Computed values

monoclinic AlGa$_2$InN$_2$As$_2$ (No. 6), at 6 GPa; r2SCAN meta-GGA (remark: without LO-TO splitting); top zone-centre optical mode: 591 1/cm
trigonal Ga$_3$N$_2$As (No. 156), +2% biaxial strain in the (10-10) plane; PET-MAD-S 1.6 (machine-learned potential) (remark: without LO-TO splitting); top zone-centre optical mode: 651 1/cm
rhombohedral SnSb$_2$Te$_4$ (No. 166), -0.5% uniaxial strain along [1-100]; rVV10 (remark: without LO-TO splitting); top zone-centre optical mode: 154 1/cm; vs experimental value: unstrained SnSb2Te4 (R-3m): highest zone-centre phonon = 160.9 cm⁻¹ (Raman scattering)
rhombohedral MoNa$_3$O$_3$F$_3$ (No. 146); DFT (PBEsol) (remark: without LO-TO splitting); top zone-centre optical mode: 900 1/cm
hexagonal SnSi$_3$ (No. 187), +0.5% uniaxial strain along [0001]; DFT (PBEsol) (remark: without LO-TO splitting); top zone-centre optical mode: 458 1/cm
RhNiCu2 (Pmm2); DFT (PBEsol) (remark: without LO-TO splitting); top zone-centre optical mode: 263 1/cm
orthorhombic TaCa$_2$NaO$_5$ (No. 71); r2SCAN meta-GGA (remark: without LO-TO splitting); top zone-centre optical mode: 756 1/cm
orthorhombic Al$_2$Ga$_3$AsP$_4$ (No. 44); PET-OMat-S (machine-learned potential) (remark: without LO-TO splitting); top zone-centre optical mode: 447 1/cm